Simulation summary

| compound | symmetry | system | functional | remark | highest optical phonon frequency at Γ [cm^-1] | lab value |
|---|---|---|---|---|---|---|
| Ga4PN3 | P-43m | at 10 GPa | SevenNet-l3i5+D3(BJ) (machine-learned potential) | without LO-TO splitting | 600 | - |
| beta-NaS | No. 194 | uniaxial [0001] strain of -1% | PBE | without LO-TO splitting | 435 | unstrained NaS (P63/mmc): highest zone-centre phonon = 450 cm⁻¹ (powder, Raman) |
| rock-salt MgSe | - | +1.5% strain along the [110] axis, no transverse cell relaxation | PBE | without LO-TO splitting | 174 | - |
| SnSi7 | Amm2 | - | LDA | without LO-TO splitting | 498 | - |
| TiNiSi2 | No. 123 | - | PBEsol | without LO-TO splitting | 411 | - |
| HfTa3C4 | No. 221 | (111) in-plane biaxial strain of +3% | r2SCAN | without LO-TO splitting | 627 | - |
| MgCu2-type ScAl2 | - | 2.5 GPa | PBE | without LO-TO splitting | 491 | - |
| K2ReCl3Br3 | No. 160 | - | MACE-MPA-0 (machine-learned potential) | without LO-TO splitting | 299 | - |
| CdSTe4 | No. 31 | - | SevenNet-0 (machine-learned potential) | doubtful: it relaxed to a cell whose proportions differ from the given one's by over 8%; without LO-TO splitting | 282 | - |
| HfTiO4 | No. 119 | (001) in-plane biaxial strain of +2.4% | PBEsol | without LO-TO splitting | 625 | - |
| WMoTiSi3 | Amm2 | - | MACE-MPA-0 (machine-learned potential) | without LO-TO splitting | 378 | - |
| WTiO4 | No. 12 | - | MACE-MPA-0 (machine-learned potential) | without LO-TO splitting | 640 | - |
| hcp Co | No. 194 | +2.4% biaxial (0001) strain at constant perpendicular cell length | PBEsol | without LO-TO splitting | 244 | - |
| CuI | No. 129 | - | r²SCAN+rVV10 | without LO-TO splitting | 148 | CuI (F-43m): highest zone-centre phonon = 133 cm⁻¹ (single crystal, 80 K, Raman) |
| Ge | No. 194 | - | r2SCAN | without LO-TO splitting | 106 | Ge (diamond, Fd-3m): highest zone-centre phonon = 300.6 cm⁻¹ (Raman) |
| SnCdSSe | - | free-standing 2D crystal, biaxial in-plane strain ε = +0.8% | PBEsol | without LO-TO splitting | 274 | - |